Calculated properties

rVV10 gives C₃HClTe₃ [P2₁/c] (under 4 GPa) a theoretical direct band gap of 0.843 eV.

As measured, unstrained ZrO2 (monoclinic, P21/c) has a smallest direct gap of 5.3 eV (electron energy loss spectroscopy). r²SCANh predicts that antipolar orthorhombic zirconia (under biaxial strain of +1.6% in the (001) plane, other dimensions fixed) has a theoretical direct band gap of 5.165 eV.

r²SCAN+D3(BJ) predicts that ordered PtSe₁.₂Te₀.₈ [P3̄m1] (under uniaxial strain of +1.5% in the [11̄00] direction) has a D(E) averaged from about 0.4 eV below to about 0.4 eV above EF of 0.332 states/eV per atom, an E(ε) − E(0) of 1.835 meV/atom and a σ (uniaxial, tension positive) of 1.800 GPa.

r²SCAN gives InTiPt₆ intermetallic [P4/mmm] a ΔEf of -0.73 eV/atom.

EAM (force field) gives Ni₂CuAl intermetallic [P2/m] (remark: doubtful: it relaxed to a cell whose proportions differ from the given one's by over 8%) a lowest Γ-point phonon frequency excluding acoustic modes (imaginary reported as negative) of 95.14 1/cm.

optB86b-vdW predicts that MnBeZn2S4 [I-42m] (remark: doubtful: it includes the strain energy of another functional's geometry) has a ΔEf of -0.89 eV/atom.

PET-MAD-S 1.6 (machine-learned potential) predicts that CdIr₂Ga₂ intermetallic [P4/mbm] (remark: without LO-TO splitting) has a highest optical phonon frequency at Γ of 266 1/cm.

HSE12 predicts that Ta₃W₃Ti₂ intermetallic [Immm] (under 16 GPa) has a D(E) averaged from about 0.2 eV below to about 0.2 eV above EF of 0.570 states/eV per atom.

LDA predicts that ordered Mg₀.₅Cd₀.₅S [P3m1] (at the lattice parameters of MgZnS₂) has a lowest Γ-point phonon frequency excluding acoustic modes (imaginary reported as negative) of 11.16 1/cm.

AK13 gives the potassium lithium niobium oxide KLiNb₂O₆ [R3] a theoretical electronic band gap of 4.35 eV.

PBEsol gives BaNi2Zn3 [Cmcm] (+1.12% shear strain between [001] and [010]) a theoretical electronic band gap of 0.00 eV.

r²SCAN predicts that Zr₁₀CrW intermetallic [P1̄] (ε_biax = -0.8% in the (001) plane) (remark: doubtful: the result may have an error that comes from the set-up or the analysis) has a maximum first-shell Zr–neighbour separation r_max of 3.735 Å.